LaCo2 (Fd-3m): theory against experiment

Lattice constant a
- calculated, DFT-PBEsol: 7.14 Å
- experiment: 7.449 Å